Benchmark for LiV6O13 (C2/m)

Volume: calculated: r2SCAN+U 11.25 Å³/atom | experiment: 11.22 Å³/atom (293 K, diffraction)